Calculated properties

HSE06 predicts that Li2BaSrH6 (space group P4/mmm) has a calculated least direct gap of 2.98 eV, a density of 3.45 g/cm³ and an energy above competing phases of 4 meV/atom. r2SCAN+U gives CaMoO3 (space group Pnma, orthorhombic) (face: (0 0 1)) an overpotential of oxygen evolution of 1.81 V, a free energy of the step from OH to O of 0.19 eV and a free energy of adsorbed OH of -1.06 eV. r²SCAN gives Li3Pd (space group Fm-3m, cubic) a density of 3.65 g/cm³, an energy above competing phases of 6 meV/atom, a cohesive energy of 2.47 eV/atom and a states at Fermi level of 0.25 per eV per atom. r2SCAN, against HSE06's band edges predicts that V on Al's site in Ag2Al2SeS3 (space group C2) has a defect's donor level, below the conduction-band bottom of 2.05 eV, a defect's acceptor level, above the valence-band top of 2.55 eV and a defect's deepest level, from the nearer band edge of 0.86 eV. r2SCAN+rVV10 predicts that Y3Te4 (space group Pbam, orthorhombic) has a bulk modulus of 40 GPa. r²SCAN gives TaBe3 (space group R-3m, rhombohedral) (spin-unpolarized) a shear modulus of 151 GPa and a Young's modulus of 349 GPa. the study of a defect (r2SCAN, against HSE06's band edges) predicts that an interstitial Co atom in SnSi2O6 (space group C2/c, monoclinic) has a defect's formation energy in mid-gap, under the growth that favours it of 0.09 eV and an interstitial's formation energy in mid-gap, from its element of 0.09 eV. Experiment gives La2O2S (P-3m1) a formation enthalpy of -1724 kJ/mol, or -3.573 eV/atom (powder, average of compiled experimental values). HSE06 predicts that hexagonal La2O2S has a formation energy of -3.33 eV per atom. r2SCAN+rVV10 predicts that the (110) surface of MgGa2Te4 (space group I-4) (remark: may be polar) has a surface energy of 0.57 J/m². r2SCAN+rVV10 predicts that WAl6 (space group Cmcm, orthorhombic) has a bulk modulus of 107 GPa. r²SCAN predicts that an Y(TeO3)F(010) slab (space group P21/m, monoclinic) has a surface energy of 0.50 J/m². r2SCAN, with faces that a learned potential relaxed and DFT didn't gives CeScO3 (space group Pnma, orthorhombic) a formation energy of a 5 nm particle, from slabs that a learned potential relaxed and DFT didn't of -3.628 eV per atom. r²SCAN gives ThZr5N5 (space group C2/m, monoclinic) a bulk modulus of 205 GPa. r²SCAN gives pyrochlore Ho2Ge2O7 a volume of 10.9 Å³ per atom. r2SCAN+rVV10 gives a LuBiTe3(0001) slab (space group R-3m, rhombohedral) a surface energy of 0.14 J/m². HSE06 gives Bi3AuSe2 (space group Cmmm, orthorhombic) a calculated band gap of 0.00 eV.